Al3Ag (001) (P4/nmm, tetragonal), 15.8 Å film by DFT-PBEsol -> E_vac − E_F 4.73 eV
GaTi3CN (P-3m1, trigonal), Sn_Ga, 1 in 8 by DFT-r2SCAN -> a-axis length 3.053 Å, lattice parameter c 18.18 Å, avg. dopant–NN distance (12 neighbors) 2.955 Å, ΔV_atom/V_atom 0.806 %
Rh3NiGa2 (P-3m1) by DFT-HSE06 -> magnetic moment per atom 0.31 μ_B/atom
MnAl (manganese aluminum) (Pm-3m, cubic), Be_Al, 1 in 16 by HISS -> density of states within about 0.4 eV of the Fermi energy 0.258 states/eV per atom, spin polarization P close to the Fermi level -49.70 %, cell spin magnetic moment 60.64 μ_B, largest on-site spin moment 4.083 μ_B
CrB-type YGe by MACE-MPA-0 (machine-learned potential) -> V/N 23.0 Å^3/atom
Ag7Al (P4/mmm), neutral Ag vacancy (site 3 of 4), 32-atom cell, Ag-rich by r²SCAN-L (remark: doubtful: it includes the strain energy of another functional's geometry) -> E_f 0.70 eV
Ga3La3Ge (Imm2, orthorhombic) by SevenNet-0 (machine-learned potential) -> Voigt–Reuss–Hill shear modulus 16.74 GPa, VRH Young's modulus 45.72 GPa, VRH Poisson's ratio 0.365, polycrystalline P-wave velocity 3.547 km s⁻¹, transverse sound velocity v_t of the polycrystalline aggregate 1.634 km s⁻¹, elastic-constant Debye temperature T_D 184.0 K
GaRhLa (P-62m, hexagonal) by r²SCAN+SOC (remark: doubtful: it includes the strain energy of another functional's geometry) -> E_form -0.85 eV/atom
chalcopyrite CuGaSe2 (I-42d), Mo substituting for Ga, 1 in 8 by DFT-r2SCAN -> energy of substitution 2.31 eV
ZrSc3O6 (P21/m, monoclinic), neutral V_Sc (site 1 of 3), 40-atom cell by DFT-HSE06 -> density of states within about 0.4 eV of the Fermi energy 0.042 states/eV per atom
HfPd4Zn5 (P4/mmm), (110) surface, 4.4 Å film by DFT-r2SCAN -> mean nearest-neighbour distance 2.595 Å, film thickness measured between the outermost atomic centers 2.417 Å, smallest interatomic separation 2.544 Å
SnSi4 (Cm, monoclinic), neutral Sn_Si (site 4 of 5), 30-atom cell, Sn-rich by PET-MAD-S 1.6 (machine-learned potential) -> E_f 0.51 eV
Y3AsS2 (P-3m1, trigonal) by PET-OMAD-S (machine-learned potential) -> V/N 21.4 Å^3/atom
2H-tantalum(IV) selenide, Sb_Ta, 1 in 8 by HSE06+D3(BJ) -> energy of substitution 3.63 eV
AgAlSe2 (silver aluminium diselenide) (P3m1, trigonal), (11-20) surface, 7.4 Å film by DFT-HSE06 -> calculated minimum direct energy gap 3.087 eV [measured: bulk AgAlSe2 (I-42d): band gap = 2.7 eV (powder, diffuse reflectance)]
IrPTe (001) (Pbca, orthorhombic), 12.2 Å film by PET-MAD-S 1.6 (machine-learned potential) -> surface energy per unit area 0.74 J m-2
Mg2Sn5 (P4/mbm) by optB88-vdW (remark: doubtful) -> density of states within about 0.4 eV of the Fermi energy 0.471 states/eV per atom
In5Pt (100) (I4/mcm, tetragonal), 10.5 Å film by DFT-r2SCAN -> surface energy per unit area 0.59 J m-2
CoLaSb2 (100) (P4/nmm, tetragonal), 6.5 Å film by PET-OMat-S (machine-learned potential) -> surface energy per unit area 0.75 J m-2
layered RhLiO2 (R-3m, rhombohedral), neutral Rh_Li, 28-atom cell, from the pure elements by SevenNet-l3i5 (machine-learned potential) -> E_f 4.90 eV
GaAg3Mg4 (P4/mmm, tetragonal), Zn_Ag (site 2 of 2), 1 in 12 by DFT-PBEsol (remark: doubtful) -> density of states within about 0.4 eV of the Fermi energy 0.327 states/eV per atom
Co3Ta4 (P6/mmm, hexagonal), neutral B_i, 28-atom cell by DFT-PBEsol -> density of states within about 0.4 eV of the Fermi energy 0.922 states/eV per atom
hexagonal hafnium diboride by DFT-r2SCAN -> density of states within about 0.4 eV of the Fermi energy 0.085 states/eV per atom
RuCo3Cr12 (Fm-3, cubic) by SevenNet-0 (machine-learned potential) -> V/N 11.7 Å^3/atom
BaSn2Te3 (P-1), (010) surface, 14.0 Å film by DFT-PBEsol -> electron affinity 4.47 eV
Fe2Ca2Ge2N (C2/m, monoclinic) by DFT-r2SCAN -> E_form -0.49 eV/atom
Sn3Ge3Si2 (Pmm2, orthorhombic) by HSE12 -> calculated largest gap near E_F 0.450 eV, calculated gap between the highest occupied and lowest unoccupied levels 0.450 eV
Al3Ti4 (0001) (P63/m, hexagonal), 9.0 Å film by EAM (force field) -> surface energy per unit area 1.07 J m-2
Bi2Si3O9 (P63/m), Gd substituting for Bi, 1 in 4 by DFT-PBEsol -> a-axis length 6.726 Å, lattice parameter c 9.732 Å, avg. dopant–NN distance (3 neighbors) 2.205 Å, ΔV_atom/V_atom -0.874 %
In2La6CO (Fm-3m, cubic), B_C, 1 in 4 by r²SCAN+rVV10 -> density of states within about 0.4 eV of the Fermi energy 0.529 states/eV per atom
Ti2Hf2Se7Te, neutral V_Se (site 7 of 7) in a sheet, 36-atom cell by DFT-r2SCAN -> density of states within about 0.4 eV of the Fermi energy 0.402 states/eV per atom
ZrTiN (C2/m), (001) surface, 19.7 Å film by HSE12s (remark: doubtful: it includes the strain energy of another functional's geometry) -> surface energy per unit area 1.90 J m-2